NiCoSi<sub>4</sub> (space group R-3m, #166), -2% biaxial strain in the (10-10) plane by LDA => D(E) averaged from about 0.4 eV below to about 0.4 eV above E<sub>F</sub> 0.204 states/eV per atom
Ga<sub>2</sub>InBN<sub>4</sub> (space group P3m1, #156), at 8 GPa by r²SCAN => atomic volume 10.6 A^3/atom
GeSi<sub>4</sub>C<sub>5</sub> (space group Cm, #8), +4.5% biaxial strain in the (100) plane by PET-OMat-S (machine-learned potential) => ΔE vs. the undeformed cell 45.78 meV/atom, ⟨σ<sub>∥</sub>⟩ (tension positive) 14.08 GPa
LiI (space group Fm-3m) by GGA-PBE => atomic volume 27.3 A^3/atom; vs measured: volume 27.00 Å³/atom (diffraction)